First-principles data

We ran r²SCAN on the (110) face of Cs$_{3}$BAs$_{2}$ (C2/c, #15) (20.2 Å film) and found that its surface energy is 0.19 J m⁻².
We ran r2SCAN+rVV10 on the (100) surface of YNi4Sb2 (P42/mnm) (7.4 Å film) and found that its work function Φ is 4.62 eV.
When La$_{2}$S$_{3}$ (R-3c, #167) is calculated with r²SCAN, the second-order elastic constant C$_{44}$ is 20.69 GPa, the ν$_{VRH}$ is 0.355, the polycrystalline longitudinal elastic wave velocity v$_{l}$ is 4.496 km s⁻¹, the isotropic aggregate V$_{S}$ is 2.129 km s⁻¹ and the Debye temperature (elastic) is 230.2 K. As measured, La2S3 (γ, Th3P4-defect structure, I-43d) has a Debye temperature of 285 K.
When Cd at the In position (2-fold site) in Bi$_{2}$SnIn$_{2}$ (C2/m, #12) (1 in 12) is calculated with HSE (remark: doubtful), the DOS near E$_{F}$ (about ±0.4 eV) is 0.399 states/eV per atom.
When the (110) surface of Zr3Mn2Zn (P4/mmm) (9.0 Å film) is calculated with GGA-PBEsol, the ⟨d$_{NN}$⟩ is 2.655 Å, the slab thickness d between the centres of the outermost atoms is 6.883 Å and the minimum distance between any two atoms is 2.608 Å.
When the (110) face of AuSn (Pm-3m, #221) (12.3 Å film) is calculated with GGA-PBEsol, the DOS near E$_{F}$ (about ±0.2 eV) is 0.412 states/eV per atom.
When Te at the Ge position in chalcopyrite ZnGeP$_{2}$ (1 in 8) is calculated with sX-LDA, the calculated max. energy gap near E$_{F}$ is 0.253 eV and the calculated HOMO-LUMO energy gap ΔE$_{HL}$ is 0.000 eV. In the lab, undoped ZnGeP2 (I-42d) shows a band gap of 2.0 eV (single crystal, absorption edge and electroreflectance).
When LiMnIrO6 (P312) is calculated with r2SCAN+rVV10 (remark: doubtful: it includes the strain energy of another functional's geometry), the formation energy is -1.28 eV/atom.
We ran GGA-PBEsol on IrNi$_{3}$La$_{2}$Ge$_{4}$ (P-4m2, #115) and found that its DOS near E$_{F}$ (about ±0.4 eV) is 0.574 states/eV per atom, its spin polarization ratio near the Fermi energy is 0.28 % and its largest atomic spin magnetic moment is 0.102 μ_B.
We ran GGA-PBEsol on a neutral Ti vacancy in Ti4Nb4Rh (I4/mmm) (27-atom cell, from the pure elements) and found that its defect formation enthalpy ΔH$_{f}$ is 2.83 eV.
When a neutral Y vacancy (next to 1 Ge, 2 P and 3 Te) in Y$_{8}$GeP$_{3}$Te$_{4}$ (R-3m, #166) (32-atom cell, from the pure elements) is calculated with DFT-LDA (remark: doubtful: it includes the strain energy of another functional's geometry), the defect formation enthalpy ΔH$_{f}$ is 3.90 eV.
We ran LAK on a neutral O vacancy in α-cristobalite SiO2 (P41212) (24-atom cell) and found that its median photon energy of the optical transitions is 13.24 eV.
When the (001) face of Al$_{2}$GaCa (Pnma, #62) (16.9 Å film) is calculated with r2SCAN+rVV10 (remark: doubtful), the DOS near E$_{F}$ (about ±0.2 eV) is 0.325 states/eV per atom.
When the (10-10) surface of Ba2Pt4InSn (P-3m1) (12.0 Å film) is calculated with GGA-PBEsol, the work function Φ is 3.67 eV.
When the (100) face of AgMgBaGe$_{2}$ (I-4m2, #119) (9.0 Å film) is calculated with r2SCAN+SOC, the work function Φ is 3.34 eV.
We ran r²SCAN on neutral antisite Ni on the Zr sublattice in InNiZrSe$_{3}$ (Cmcm, #63) (36-atom cell) and found that its DOS near E$_{F}$ (about ±0.4 eV) is 0.606 states/eV per atom.
When a neutral Al vacancy in MnFeAl2 (Fm-3m) (32-atom cell) is calculated with HISS, the DOS near E$_{F}$ (about ±0.4 eV) is 0.265 states/eV per atom, the spin polarization ratio near the Fermi energy is -15.08 % and the largest atomic spin magnetic moment is 3.923 μ_B.
When the (010) face of In$_{5}$NP$_{3}$As (Cm, #8) (8.1 Å film) is calculated with MS1, the ionization potential (IP) is 5.36 eV.
When a neutral Si vacancy in Zn$_{3}$MgSi$_{2}$O$_{8}$ (C2, #5) (28-atom cell) is calculated with HSE (remark: doubtful), the calculated max. energy gap near E$_{F}$ is 2.629 eV.
When a neutral C vacancy in AgNCO (P21/m) (32-atom cell) is calculated with r2SCAN+D4, the total spin magnetic moment of the cell is 2 μ_B and the largest atomic spin magnetic moment is 0.488 μ_B.
When a neutral I vacancy in Au$_{2}$Cs$_{3}$I (P4/mmm, #123) (24-atom cell) is calculated with r²SCAN (remark: doubtful), the total spin magnetic moment of the cell is 0.259 μ_B and the largest atomic spin magnetic moment is 0.002 μ_B.
When As substituting for O in a sheet of OsTlOCl4 (1 in 4) is calculated with HSE12s+SOC, the work function Φ is 7.00 eV.
When the (11-20) face of Mo$_{2}$TaC (P6$_{3}$/mmc, #194) (6.0 Å film) is calculated with HSE03 (remark: doubtful: the cells may differ in a second way, such as a distortion that only some of them made, so their differences needn't come from the stated change), the DOS near E$_{F}$ (about ±0.2 eV) is 0.544 states/eV per atom.
When Al$_{3}$Ag$_{3}$Cu (R3, #146) is calculated with PET-MAD-S 1.6 (machine-learned potential), the Voigt–Reuss–Hill shear modulus is 26.68 GPa, the Young's modulus (Voigt–Reuss–Hill average) is 72.92 GPa, the second-order elastic constant C$_{11}$ is 127.3 GPa, the second-order elastic constant C$_{12}$ is 72.04 GPa, the second-order elastic constant C$_{13}$ is 74.70 GPa and the second-order elastic constant C$_{33}$ is 123.6 GPa.